Calculated properties

We ran r2SCAN meta-GGA on CdZn$_{2}$S$_{3}$ [P6$_{3}$mc] and found that its a-axis length is 3.906 Å, its c is 19.45 Å, its calculated density is 4.386 g/cm3 and its mean nearest-neighbour (NN) spacing is 2.364 Å. When Li$_{5}$AgCu$_{4}$ [Cmmm] (ε_[100] = -0.75%, uniaxial) is calculated with r2SCAN meta-GGA, the a-axis length is 3.710 Å, the b is 19.70 Å, the c is 3.743 Å, the calculated density is 4.816 g/cm3, the mean nearest-neighbour (NN) spacing is 2.571 Å and the minimum first-shell distance around Cu is 2.476 Å. We ran r2SCAN meta-GGA on Ag$_{2}$Rh$_{5}$ [I4/mmm] and found that its a-axis length is 2.720 Å, its c is 27.78 Å, its calculated density is 11.80 g/cm3, its mean nearest-neighbour (NN) spacing is 2.671 Å, its minimum first-shell distance around Ag is 2.720 Å and its longest Ag bond length in the first coordination shell is 2.936 Å. We ran r2SCAN meta-GGA on Co$_{2}$B [I4/mcm] ((001) in-plane biaxial strain of +1.6%) and found that its a-axis length is 4.999 Å, its c is 4.192 Å, its calculated density is 8.160 g/cm3, its mean nearest-neighbour (NN) spacing is 2.123 Å, its minimum first-shell distance around Co is 2.136 Å and its longest Co bond length in the first coordination shell is 2.681 Å. In experiments on unstrained Co2B (I4/mcm), a = 5.014, c = 4.219 Å (Guinier powder XRD) and the density is 8100 kg/m³. When TaNb$_{5}$C$_{3}$ [R3] is calculated with r2SCAN meta-GGA, the a-axis length is 5.421 Å, the c is 14.92 Å, the calculated density is 8.938 g/cm3 and the mean nearest-neighbour (NN) spacing is 2.191 Å. We ran r2SCAN meta-GGA on Zr$_{2}$TaNbGe$_{2}$ [Immm] ((001) in-plane biaxial strain of -3%) and found that its a-axis length is 3.728 Å, its b is 3.778 Å, its c is 15.17 Å, its calculated density is 9.349 g/cm3, its mean nearest-neighbour (NN) spacing is 2.714 Å and its minimum first-shell distance around Nb is 2.654 Å. We ran r2SCAN meta-GGA on Cs$_{2}$AuAs [Cmcm] (at p = 4 GPa) and found that its a-axis length is 10.61 Å, its b is 7.658 Å, its c is 6.228 Å, its calculated density is 7.055 g/cm3, its mean nearest-neighbour (NN) spacing is 3.017 Å and its minimum first-shell distance around As is 2.485 Å. We ran DFT (PBEsol) on Ba$_{2}$PbSnSe$_{3}$S [Pm] (ε_[001] = +1%, uniaxial) and found that its a-axis length is 7.611 Å, its b is 4.403 Å, its c is 7.802 Å, its calculated density is 5.867 g/cm3, its mean nearest-neighbour (NN) spacing is 2.981 Å and its minimum first-shell distance around Se is 2.860 Å. We ran r2SCAN meta-GGA on CaF$_{2}$ [Fm$\bar{3}$m] (ε_[111] = -2.25%, uniaxial) and found that its a-axis length is 5.438 Å, its calculated density is 3.227 g/cm3, its mean nearest-neighbour (NN) spacing is 2.323 Å, its minimum first-shell distance around F is 2.323 Å, its longest F bond length in the first coordination shell is 2.365 Å and its mean ε$_{trans}$ is 0.747 %. In the lab, unstrained CaF2 (Fm-3m) shows a = 5.451 Å. In the lab, unstrained CaF2 (cubic, Fm-3m) shows a density of 3.18 g/cm³ (293 K). When W$_{3}$MoS$_{4}$O$_{4}$ [Pm] (ε_[100] = -3%, uniaxial) is calculated with r2SCAN+D3(BJ), the a-axis length is 4.942 Å, the b is 3.013 Å, the c is 11.63 Å, the calculated density is 8.050 g/cm3, the mean nearest-neighbour (NN) spacing is 2.124 Å and the minimum first-shell distance around W is 1.972 Å. When Y$_{4}$HfZrZn$_{6}$ [C2/m] is calculated with r2SCAN meta-GGA, the a-axis length is 14.75 Å, the b is 4.900 Å, the c is 8.498 Å, the calculated density is 6.730 g/cm3, the mean nearest-neighbour (NN) spacing is 2.945 Å and the conventional-cell β is 125.2 deg. When ordered In$_{0.5}$Al$_{0.5}$Sb [P$\bar{4}$m2] is calculated with r2SCAN meta-GGA, the a-axis length is 4.499 Å, the c is 6.369 Å, the calculated density is 4.964 g/cm3, the mean nearest-neighbour (NN) spacing is 2.727 Å, the minimum first-shell distance around Al is 2.696 Å and the longest Al bond length in the first coordination shell is 2.696 Å. We ran r2SCAN meta-GGA on TiNbCoSi$_{2}$ [I$\bar{4}$m2] and found that its a-axis length is 3.726 Å, its c is 10.99 Å, its calculated density is 5.571 g/cm3, its mean nearest-neighbour (NN) spacing is 2.463 Å, its minimum first-shell distance around Nb is 2.468 Å and its longest Nb bond length in the first coordination shell is 2.635 Å. When MgCu4P2 [P42/mnm] is calculated with r2SCAN meta-GGA, the a-axis length is 7.116 Å, the c is 3.744 Å, the calculated density is 5.963 g/cm3, the mean nearest-neighbour (NN) spacing is 2.344 Å, the minimum first-shell distance around Mg is 2.740 Å and the longest Mg bond length in the first coordination shell is 3.254 Å. When Sc$_{3}$Te$_{2}$Se [P$\bar{3}$m1] is calculated with r2SCAN meta-GGA, the a-axis length is 4.053 Å, the c is 10.02 Å, the calculated density is 5.466 g/cm3, the mean nearest-neighbour (NN) spacing is 2.822 Å, the minimum first-shell distance around Se is 2.712 Å and the longest Se bond length in the first coordination shell is 2.712 Å. We ran HSE06 hybrid DFT on Cd$_{4}$HgSSe$_{4}$ [R3m] and found that its a-axis length is 4.313 Å, its c is 52.82 Å, its calculated density is 5.844 g/cm3, its mean nearest-neighbour (NN) spacing is 2.628 Å, its minimum first-shell distance around Cd is 2.554 Å and its longest Cd bond length in the first coordination shell is 2.664 Å. We ran HSE06+D3 on BrCl [Cmcm] ((100) in-plane biaxial strain of -1%) and found that its a-axis length is 7.010 Å, its b is 4.874 Å, its c is 7.567 Å, its calculated density is 2.963 g/cm3, its mean nearest-neighbour (NN) spacing is 2.369 Å and its minimum first-shell distance around Cl is 2.369 Å. We ran HSE06 hybrid DFT on CaBiO2I [I4mm] and found that its a-axis length is 3.984 Å, its c is 13.59 Å, its calculated density is 6.279 g/cm3 and its mean nearest-neighbour (NN) spacing is 2.495 Å. When cristobalite-type BAsO$_{4}$ [I$\bar{4}$] ((110) in-plane biaxial strain of -1.2%) is calculated with r2SCAN meta-GGA, the a-axis length is 4.487 Å, the c is 6.742 Å, the calculated density is 3.664 g/cm3, the mean nearest-neighbour (NN) spacing is 1.506 Å, the minimum first-shell distance around O is 1.469 Å and the longest O bond length in the first coordination shell is 1.469 Å. Measurements on unstrained BAsO4 (I-4) find a density of 3.642 g/cm³. Measurements on unstrained BAsO4 (tetragonal, I-4) find a = 4.467, c = 6.79 Å. We ran r2SCAN meta-GGA on NbRu [Cmmm] and found that its a-axis length is 6.136 Å, its b is 6.778 Å, its c is 3.034 Å, its calculated density is 10.21 g/cm3, its mean nearest-neighbour (NN) spacing is 2.706 Å and its mean separation ⟨d⟩ between niobium and its 14 closest neighbors is 2.928 Å. When BaPtAu$_{4}$ [Cmmm] (at p = 4 GPa) is calculated with r2SCAN meta-GGA, the a-axis length is 5.705 Å, the b is 9.754 Å, the c is 4.480 Å, the calculated density is 14.92 g/cm3, the mean nearest-neighbour (NN) spacing is 2.838 Å and the minimum first-shell distance around Au is 2.728 Å. We ran r2SCAN meta-GGA on RuAsTe [P21/c] and found that its a-axis length is 6.395 Å, its b is 6.328 Å, its c is 6.439 Å, its calculated density is 8.432 g/cm3, its mean nearest-neighbour (NN) spacing is 2.507 Å and its conventional-cell β is 113.4 deg. In experiments on it, the density is 8.58 g/cm³ (arsenopyrite type, 298 K, X-ray density). When InBi [P4/nmm] is calculated with DFT (PBEsol), the a-axis length is 4.896 Å, the c is 4.871 Å, the calculated density is 9.210 g/cm3, the mean nearest-neighbour (NN) spacing is 3.130 Å, the minimum first-shell distance around In is 3.130 Å and the longest In bond length in the first coordination shell is 3.811 Å. When it is measured, a = 5, c = 4.77 Å (PH4I type (B10)). When Hf$_{2}$TaNbGe$_{2}$ [Immm] is calculated with r2SCAN meta-GGA, the a-axis length is 3.828 Å, the b is 3.875 Å, the c is 14.75 Å, the calculated density is 11.78 g/cm3, the mean nearest-neighbour (NN) spacing is 2.750 Å and the minimum first-shell distance around Ta is 2.724 Å. We ran r2SCAN meta-GGA on Cd$_{2}$HgSe$_{3}$ [Cc] ((001) in-plane biaxial strain of -0.75%) and found that its a-axis length is 7.475 Å, its b is 12.95 Å, its c is 7.576 Å, its calculated density is 6.357 g/cm3, its mean nearest-neighbour (NN) spacing is 2.650 Å and its minimum first-shell distance around Hg is 2.669 Å. We ran HSE06+D3 on CuI [P-3m1] and found that its a-axis length is 4.192 Å, its calculated density is 5.634 g/cm3 and its mean nearest-neighbour (NN) spacing is 2.626 Å. Experimentally, CuI (F-43m) has a density of 5.65 g/cm³ (298 K). Experimentally, CuI (P-3m1) has a = 4.15 Å (nanostructure, high-resolution TEM and selected-area electron diffraction). When FeCo$_{3}$Pt$_{2}$ [P2/m] is calculated with DFT (PBEsol), the a-axis length is 4.457 Å, the b is 2.628 Å, the c is 6.309 Å, the calculated density is 14.00 g/cm3, the mean nearest-neighbour (NN) spacing is 2.510 Å and the conventional-cell β is 91.91 deg. We ran r2SCAN meta-GGA on Ta2MoN3 [R32] (-1% uniaxial strain along [0001]) and found that its a-axis length is 5.071 Å, its c is 8.481 Å, its calculated density is 13.19 g/cm3, its mean nearest-neighbour (NN) spacing is 2.195 Å, its minimum first-shell distance around N is 2.191 Å and its longest N bond length in the first coordination shell is 2.213 Å. When MnCo$_{2}$Al [Fm$\bar{3}$m] ((111) in-plane biaxial strain of +1.2%) is calculated with r2SCAN meta-GGA, the a-axis length is 5.699 Å, the calculated density is 7.172 g/cm3, the mean nearest-neighbour (NN) spacing is 2.441 Å, the minimum first-shell distance around Al is 2.441 Å, the longest Al bond length in the first coordination shell is 2.476 Å and the strain along the (111) plane normal is -0.436 %. When unstrained MnCo2Al (L2_1, Fm-3m) is measured, a = 5.756 Å. We ran r2SCAN meta-GGA on ordered In$_{0.5}$Al$_{0.5}$N [Pmn2$_{1}$] and found that its a-axis length is 3.295 Å, its b is 5.861 Å, its c is 5.281 Å, its calculated density is 5.529 g/cm3, its mean nearest-neighbour (NN) spacing is 1.945 Å and its minimum first-shell distance around N is 1.864 Å. We ran HSE06 hybrid DFT on Be$_{2}$SnGeP$_{4}$ [I$\bar{4}$] ((001) in-plane biaxial strain of -1.5%) and found that its a-axis length is 5.205 Å, its c is 10.73 Å, its calculated density is 3.805 g/cm3, its mean nearest-neighbour (NN) spacing is 2.221 Å, its minimum first-shell distance around Be is 2.156 Å and its longest Be bond length in the first coordination shell is 2.178 Å. We ran HSE06 hybrid DFT on Pb5CdSe6 [C2/m] and found that its a-axis length is 7.480 Å, its b is 12.89 Å, its c is 7.489 Å, its calculated density is 7.918 g/cm3, its mean nearest-neighbour (NN) spacing is 2.953 Å and its conventional-cell β is 109.6 deg.